Calculated properties

Q: What does DD-r²SCANH give for Ga3AlPAs3 [Pmm2]?
A: The calculated band gap is 1.98 eV.

Task: estimate the HSE06 result for InAl3Sb2P2 [#156] (+1.5% uniaxial strain along [1-100]).
Answer: calculated band gap 0.71 eV

Q: What does DD-r²SCANH give for BCl3 [#176] (at 2 GPa)?
A: The calculated band gap is 7.92 eV.

Task: estimate the HSE06 result for Hf2GeTiO8 [#35] (on the lattice of Hf2ZrTiO8).
Answer: calculated band gap 3.59 eV

Task: estimate the GW (G0W0 from PBEsol) result for ZrRhP [#216] (remark: doubtful: the step to a band edge, which was taken from another method's bands, may not hold here).
Answer: calculated band gap 1.66 eV

Task: estimate the LDA result for Zn6SSe5 [#156].
Answer: calculated band gap 1.12 eV

Task: estimate the TPSS result for BaTeSe2 [P4mm].
Answer: calculated band gap 0.00 eV

Q: What does r²SCAN give for KNaLi2Be4P4 [#12]?
A: The calculated band gap is 1.52 eV.

Task: estimate the optB86b-vdW result for Lu4Cu4O4SSe3 [P4mm] (on the lattice of La4Cu4O4SSe3).
Answer: calculated band gap 0.56 eV

Task: estimate the AM05 result for RuO2 [#136] (+1.5% uniaxial strain along [100], other dimensions held).
Answer: calculated band gap 0.00 eV
When unstrained RuO2 (P42/mnm) is measured, the band gap is 0 eV (a metal, no gap).

Q: What does HSEsol give for CaZnSn [P63/mmc]?
A: The calculated band gap is 0.00 eV.

Q: What does MS2 give for Ni2Al3In [Pn-3m]?
A: The calculated band gap is 0.00 eV.

Q: What does r²SCAN give for RuPtO4 [#65] (+2.4% biaxial strain in the (001) plane, other dimensions held)?
A: The calculated band gap is 0.00 eV.

Q: What does vdW-DF-cx give for Al2SSe2 [#12]?
A: The calculated band gap is 1.91 eV.

Q: What does RS-DDH give for B5N4As [#82] (on the lattice of B5N4P)?
A: The calculated band gap is 4.40 eV.

Task: estimate the HISS result for NaTaO2 [#194].
Answer: calculated band gap 2.77 eV